DFT results

[r2SCAN+rVV10, harmonic] HgBeTe2 in I-42d, tetragonal: lowest optical phonon at Γ (negative if imaginary) by r2SCAN = 32 cm⁻¹, highest phonon at Γ without the LO shift by r2SCAN = 458 cm⁻¹, lowest phonon among the waves that double the cell (negative if imaginary) by r2SCAN = 26 cm⁻¹, most imaginary phonon (negative, or 0 if there is none) by r2SCAN = 0 cm⁻¹, top of the phonon spectrum by r2SCAN = 458 cm⁻¹, mean phonon frequency by r2SCAN = 177 cm⁻¹
[r2SCAN, harmonic] Zr3NbC4 in R-3m: lowest optical phonon at Γ (negative if imaginary) by r2SCAN = 113 cm⁻¹, highest phonon at Γ without the LO shift by r2SCAN = 685 cm⁻¹, lowest phonon among the waves that double the cell (negative if imaginary) by r2SCAN = 76 cm⁻¹, most imaginary phonon (negative, or 0 if there is none) by r2SCAN = 0 cm⁻¹, top of the phonon spectrum by r2SCAN = 685 cm⁻¹, mean phonon frequency by r2SCAN = 375 cm⁻¹
[r2SCAN, harmonic] ordered Hf0.5Zr2.5N2 in C2/m, monoclinic: lowest optical phonon at Γ (negative if imaginary) by r2SCAN = 124 cm⁻¹, highest phonon at Γ without the LO shift by r2SCAN = 532 cm⁻¹, lowest phonon among the waves that double the cell (negative if imaginary) by r2SCAN = 26 cm⁻¹, most imaginary phonon (negative, or 0 if there is none) by r2SCAN = 0 cm⁻¹, top of the phonon spectrum by r2SCAN = 554 cm⁻¹, mean phonon frequency by r2SCAN = 296 cm⁻¹
[r2SCAN, harmonic] InB3O6 in Ibam, orthorhombic: lowest optical phonon at Γ (negative if imaginary) by r2SCAN = 92 cm⁻¹, highest phonon at Γ without the LO shift by r2SCAN = 1414 cm⁻¹, lowest phonon among the waves that double the cell (negative if imaginary) by r2SCAN = -25 cm⁻¹, most imaginary phonon (negative, or 0 if there is none) by r2SCAN = -25 cm⁻¹, top of the phonon spectrum by r2SCAN = 1542 cm⁻¹
[r2SCAN+rVV10, harmonic] Ti3AlB4 in P-6m2, hexagonal: lowest optical phonon at Γ (negative if imaginary) by r2SCAN = 169 cm⁻¹, highest phonon at Γ without the LO shift by r2SCAN = 934 cm⁻¹, lowest phonon among the waves that double the cell (negative if imaginary) by r2SCAN = 77 cm⁻¹, most imaginary phonon (negative, or 0 if there is none) by r2SCAN = 0 cm⁻¹, top of the phonon spectrum by r2SCAN = 934 cm⁻¹, mean phonon frequency by r2SCAN = 481 cm⁻¹
[r2SCAN+rVV10, harmonic] Sr3CuGe2 in Pnma, orthorhombic: lowest optical phonon at Γ (negative if imaginary) by r2SCAN = 28 cm⁻¹, highest phonon at Γ without the LO shift by r2SCAN = 167 cm⁻¹, lowest phonon among the waves that double the cell (negative if imaginary) by r2SCAN = 18 cm⁻¹, most imaginary phonon (negative, or 0 if there is none) by r2SCAN = 0 cm⁻¹, top of the phonon spectrum by r2SCAN = 176 cm⁻¹, mean phonon frequency by r2SCAN = 112 cm⁻¹
[r2SCAN, harmonic] BaTa2O6 in Pbam: lowest optical phonon at Γ (negative if imaginary) by r2SCAN = 51 cm⁻¹, highest phonon at Γ without the LO shift by r2SCAN = 839 cm⁻¹, lowest phonon among the waves that double the cell (negative if imaginary) by r2SCAN = 21 cm⁻¹, most imaginary phonon (negative, or 0 if there is none) by r2SCAN = 0 cm⁻¹, top of the phonon spectrum by r2SCAN = 913 cm⁻¹, mean phonon frequency by r2SCAN = 343 cm⁻¹
[r2SCAN, harmonic] LaIr4In6 in I-42m: lowest optical phonon at Γ (negative if imaginary) by r2SCAN = 41 cm⁻¹, highest phonon at Γ without the LO shift by r2SCAN = 229 cm⁻¹, lowest phonon among the waves that double the cell (negative if imaginary) by r2SCAN = -30 cm⁻¹, most imaginary phonon (negative, or 0 if there is none) by r2SCAN = -30 cm⁻¹, top of the phonon spectrum by r2SCAN = 236 cm⁻¹
[r2SCAN, harmonic] VMo2C2 in R-3m: lowest optical phonon at Γ (negative if imaginary) by r2SCAN = 108 cm⁻¹, highest phonon at Γ without the LO shift by r2SCAN = 694 cm⁻¹, lowest phonon among the waves that double the cell (negative if imaginary) by r2SCAN = 47 cm⁻¹, most imaginary phonon (negative, or 0 if there is none) by r2SCAN = 0 cm⁻¹, top of the phonon spectrum by r2SCAN = 694 cm⁻¹, mean phonon frequency by r2SCAN = 360 cm⁻¹
[r2SCAN+rVV10, harmonic] Cu17Sn2 in R-3m, rhombohedral: lowest optical phonon at Γ (negative if imaginary) by r2SCAN = 20 cm⁻¹, highest phonon at Γ without the LO shift by r2SCAN = 331 cm⁻¹, lowest phonon among the waves that double the cell (negative if imaginary) by r2SCAN = -16 cm⁻¹, most imaginary phonon (negative, or 0 if there is none) by r2SCAN = -16 cm⁻¹, top of the phonon spectrum by r2SCAN = 341 cm⁻¹
[r2SCAN, harmonic] NaV3O7 in C2, element: Na: lowest optical phonon at Γ (negative if imaginary) by r2SCAN = -12 cm⁻¹, highest phonon at Γ without the LO shift by r2SCAN = 854 cm⁻¹, lowest phonon among the waves that double the cell (negative if imaginary) by r2SCAN = -244 cm⁻¹, most imaginary phonon (negative, or 0 if there is none) by r2SCAN = -244 cm⁻¹, top of the phonon spectrum by r2SCAN = 909 cm⁻¹
[r2SCAN, harmonic] Lu5Ga3 in P63/mcm, hexagonal: lowest optical phonon at Γ (negative if imaginary) by r2SCAN = -44 cm⁻¹, highest phonon at Γ without the LO shift by r2SCAN = 177 cm⁻¹, lowest phonon among the waves that double the cell (negative if imaginary) by r2SCAN = -40 cm⁻¹, most imaginary phonon (negative, or 0 if there is none) by r2SCAN = -44 cm⁻¹, top of the phonon spectrum by r2SCAN = 177 cm⁻¹
[r2SCAN+D4, harmonic] Bi2OSe2 in P4/nmm, tetragonal: lowest optical phonon at Γ (negative if imaginary) by r2SCAN = 14 cm⁻¹, highest phonon at Γ without the LO shift by r2SCAN = 439 cm⁻¹, lowest phonon among the waves that double the cell (negative if imaginary) by r2SCAN = 8 cm⁻¹, most imaginary phonon (negative, or 0 if there is none) by r2SCAN = 0 cm⁻¹, top of the phonon spectrum by r2SCAN = 480 cm⁻¹, mean phonon frequency by r2SCAN = 145 cm⁻¹
[r2SCAN, harmonic] antifluorite magnesium germanide: lowest optical phonon at Γ (negative if imaginary) by r2SCAN = 220 cm⁻¹, highest phonon at Γ without the LO shift by r2SCAN = 262 cm⁻¹, lowest phonon among the waves that double the cell (negative if imaginary) by r2SCAN = 94 cm⁻¹, most imaginary phonon (negative, or 0 if there is none) by r2SCAN = 0 cm⁻¹, top of the phonon spectrum by r2SCAN = 344 cm⁻¹, mean phonon frequency by r2SCAN = 196 cm⁻¹
[r2SCAN, harmonic] Sr2Hf3O8 in C2/m: lowest optical phonon at Γ (negative if imaginary) by r2SCAN = 89 cm⁻¹, highest phonon at Γ without the LO shift by r2SCAN = 662 cm⁻¹, lowest phonon among the waves that double the cell (negative if imaginary) by r2SCAN = 50 cm⁻¹, most imaginary phonon (negative, or 0 if there is none) by r2SCAN = 0 cm⁻¹, top of the phonon spectrum by r2SCAN = 671 cm⁻¹, mean phonon frequency by r2SCAN = 325 cm⁻¹
[r2SCAN, harmonic] La7Ag8IrO16 in R-3m, rhombohedral: lowest optical phonon at Γ (negative if imaginary) by r2SCAN = 6 cm⁻¹, highest phonon at Γ without the LO shift by r2SCAN = 614 cm⁻¹, lowest phonon among the waves that double the cell (negative if imaginary) by r2SCAN = 15 cm⁻¹, most imaginary phonon (negative, or 0 if there is none) by r2SCAN = 0 cm⁻¹, top of the phonon spectrum by r2SCAN = 614 cm⁻¹, mean phonon frequency by r2SCAN = 248 cm⁻¹
[r2SCAN, harmonic] tetragonal lanthanum vanadate: lowest optical phonon at Γ (negative if imaginary) by r2SCAN = 84 cm⁻¹, highest phonon at Γ without the LO shift by r2SCAN = 884 cm⁻¹, lowest phonon among the waves that double the cell (negative if imaginary) by r2SCAN = 33 cm⁻¹, most imaginary phonon (negative, or 0 if there is none) by r2SCAN = 0 cm⁻¹, top of the phonon spectrum by r2SCAN = 942 cm⁻¹, mean phonon frequency by r2SCAN = 368 cm⁻¹ [lab value: LaVO4 (monazite, P21/c): highest zone-centre phonon 881 cm⁻¹ (infrared)]
[r2SCAN, harmonic] ZrOsGe in P-62m, hexagonal, at: L: lowest optical phonon at Γ (negative if imaginary) by r2SCAN = 52 cm⁻¹, highest phonon at Γ without the LO shift by r2SCAN = 283 cm⁻¹, lowest phonon among the waves that double the cell (negative if imaginary) by r2SCAN = -67 cm⁻¹, most imaginary phonon (negative, or 0 if there is none) by r2SCAN = -67 cm⁻¹, top of the phonon spectrum by r2SCAN = 290 cm⁻¹, lowest phonon at L (negative if imaginary) by r2SCAN = -67 cm⁻¹
[harmonic phonons (r2SCAN, with PBEsol+U's Born charges)] Ca8Mn8ZrSi7O32 in Cm: lowest optical phonon at Γ (negative if imaginary) by r2SCAN = 67 cm⁻¹, highest phonon at Γ without the LO shift by r2SCAN = 963 cm⁻¹, lowest phonon among the waves that double the cell (negative if imaginary) by r2SCAN = 46 cm⁻¹, most imaginary phonon (negative, or 0 if there is none) by r2SCAN = 0 cm⁻¹, top of the phonon spectrum by r2SCAN = 1003 cm⁻¹, mean phonon frequency by r2SCAN = 392 cm⁻¹
[r2SCAN, harmonic] tristrontium tungstate in P21/c, monoclinic: lowest optical phonon at Γ (negative if imaginary) by r2SCAN = 70 cm⁻¹, highest phonon at Γ without the LO shift by r2SCAN = 798 cm⁻¹, lowest phonon among the waves that double the cell (negative if imaginary) by r2SCAN = 10 cm⁻¹, most imaginary phonon (negative, or 0 if there is none) by r2SCAN = 0 cm⁻¹, top of the phonon spectrum by r2SCAN = 800 cm⁻¹, mean phonon frequency by r2SCAN = 300 cm⁻¹
[r2SCAN, harmonic] LaCd3As3 in Ama2: lowest optical phonon at Γ (negative if imaginary) by r2SCAN = -9 cm⁻¹, highest phonon at Γ without the LO shift by r2SCAN = 226 cm⁻¹, lowest phonon among the waves that double the cell (negative if imaginary) by r2SCAN = -8 cm⁻¹, most imaginary phonon (negative, or 0 if there is none) by r2SCAN = -9 cm⁻¹, top of the phonon spectrum by r2SCAN = 239 cm⁻¹
[harmonic phonons (r2SCAN+rVV10, with PBEsol+U's Born charges)] VS3 in P21/m, monoclinic: lowest optical phonon at Γ (negative if imaginary) by r2SCAN = 80 cm⁻¹, highest phonon at Γ without the LO shift by r2SCAN = 603 cm⁻¹, lowest phonon among the waves that double the cell (negative if imaginary) by r2SCAN = 18 cm⁻¹, most imaginary phonon (negative, or 0 if there is none) by r2SCAN = 0 cm⁻¹, top of the phonon spectrum by r2SCAN = 613 cm⁻¹, mean phonon frequency by r2SCAN = 266 cm⁻¹
[r2SCAN, harmonic] ZrNbAg in P4/nmm: lowest optical phonon at Γ (negative if imaginary) by r2SCAN = 79 cm⁻¹, highest phonon at Γ without the LO shift by r2SCAN = 227 cm⁻¹, lowest phonon among the waves that double the cell (negative if imaginary) by r2SCAN = 34 cm⁻¹, most imaginary phonon (negative, or 0 if there is none) by r2SCAN = 0 cm⁻¹, top of the phonon spectrum by r2SCAN = 227 cm⁻¹, mean phonon frequency by r2SCAN = 139 cm⁻¹
[r2SCAN, harmonic] antiperovskite Yb3PbO: lowest optical phonon at Γ (negative if imaginary) by r2SCAN = 77 cm⁻¹, highest phonon at Γ without the LO shift by r2SCAN = 285 cm⁻¹, lowest phonon among the waves that double the cell (negative if imaginary) by r2SCAN = 36 cm⁻¹, most imaginary phonon (negative, or 0 if there is none) by r2SCAN = 0 cm⁻¹, top of the phonon spectrum by r2SCAN = 353 cm⁻¹, mean phonon frequency by r2SCAN = 130 cm⁻¹
[r2SCAN, harmonic] ferroelectric orthorhombic zirconium oxide: lowest optical phonon at Γ (negative if imaginary) by r2SCAN = 121 cm⁻¹, highest phonon at Γ without the LO shift by r2SCAN = 724 cm⁻¹, lowest phonon among the waves that double the cell (negative if imaginary) by r2SCAN = 97 cm⁻¹, most imaginary phonon (negative, or 0 if there is none) by r2SCAN = 0 cm⁻¹, top of the phonon spectrum by r2SCAN = 792 cm⁻¹, mean phonon frequency by r2SCAN = 373 cm⁻¹ [lab value: ZrO2 (monoclinic, P21/c): highest zone-centre phonon 757 cm⁻¹ (highest Raman-active mode, Raman spectroscopy)]
[r2SCAN, harmonic] Ca23PbGe4O32 in Cmmm, orthorhombic: lowest optical phonon at Γ (negative if imaginary) by r2SCAN = 55 cm⁻¹, highest phonon at Γ without the LO shift by r2SCAN = 545 cm⁻¹, lowest phonon among the waves that double the cell (negative if imaginary) by r2SCAN = 50 cm⁻¹, most imaginary phonon (negative, or 0 if there is none) by r2SCAN = 0 cm⁻¹, top of the phonon spectrum by r2SCAN = 592 cm⁻¹, mean phonon frequency by r2SCAN = 313 cm⁻¹
[r2SCAN+rVV10, harmonic] Ag2HgSnSeS3 in Cm, monoclinic: lowest optical phonon at Γ (negative if imaginary) by r2SCAN = 14 cm⁻¹, highest phonon at Γ without the LO shift by r2SCAN = 338 cm⁻¹, lowest phonon among the waves that double the cell (negative if imaginary) by r2SCAN = 12 cm⁻¹, most imaginary phonon (negative, or 0 if there is none) by r2SCAN = 0 cm⁻¹, top of the phonon spectrum by r2SCAN = 345 cm⁻¹, mean phonon frequency by r2SCAN = 150 cm⁻¹
[r2SCAN+rVV10, harmonic] Ca5ZnO6 in C2/m: lowest optical phonon at Γ (negative if imaginary) by r2SCAN = 63 cm⁻¹, highest phonon at Γ without the LO shift by r2SCAN = 503 cm⁻¹, lowest phonon among the waves that double the cell (negative if imaginary) by r2SCAN = 46 cm⁻¹, most imaginary phonon (negative, or 0 if there is none) by r2SCAN = 0 cm⁻¹, top of the phonon spectrum by r2SCAN = 583 cm⁻¹, mean phonon frequency by r2SCAN = 290 cm⁻¹
[r2SCAN+rVV10, harmonic] Hf4BN3 in Pm-3m, cubic: lowest optical phonon at Γ (negative if imaginary) by r2SCAN = 150 cm⁻¹, highest phonon at Γ without the LO shift by r2SCAN = 627 cm⁻¹, lowest phonon among the waves that double the cell (negative if imaginary) by r2SCAN = 83 cm⁻¹, most imaginary phonon (negative, or 0 if there is none) by r2SCAN = 0 cm⁻¹, top of the phonon spectrum by r2SCAN = 702 cm⁻¹, mean phonon frequency by r2SCAN = 336 cm⁻¹
[r2SCAN, harmonic] La3RuSn2 in Pnma, orthorhombic: lowest optical phonon at Γ (negative if imaginary) by r2SCAN = 18 cm⁻¹, highest phonon at Γ without the LO shift by r2SCAN = 167 cm⁻¹, lowest phonon among the waves that double the cell (negative if imaginary) by r2SCAN = 15 cm⁻¹, most imaginary phonon (negative, or 0 if there is none) by r2SCAN = 0 cm⁻¹, top of the phonon spectrum by r2SCAN = 167 cm⁻¹, mean phonon frequency by r2SCAN = 97 cm⁻¹
[r2SCAN, harmonic] Zn3BeS4 in R3m, rhombohedral: lowest optical phonon at Γ (negative if imaginary) by r2SCAN = 61 cm⁻¹, highest phonon at Γ without the LO shift by r2SCAN = 594 cm⁻¹, lowest phonon among the waves that double the cell (negative if imaginary) by r2SCAN = 38 cm⁻¹, most imaginary phonon (negative, or 0 if there is none) by r2SCAN = 0 cm⁻¹, top of the phonon spectrum by r2SCAN = 621 cm⁻¹, mean phonon frequency by r2SCAN = 252 cm⁻¹
[r2SCAN+rVV10, harmonic] Pb31SnSe32 in Pm-3m, cubic, element: Sn: lowest optical phonon at Γ (negative if imaginary) by r2SCAN = 21 cm⁻¹, highest phonon at Γ without the LO shift by r2SCAN = 147 cm⁻¹, lowest phonon among the waves that double the cell (negative if imaginary) by r2SCAN = 37 cm⁻¹, most imaginary phonon (negative, or 0 if there is none) by r2SCAN = 0 cm⁻¹, top of the phonon spectrum by r2SCAN = 155 cm⁻¹, mean phonon frequency by r2SCAN = 82 cm⁻¹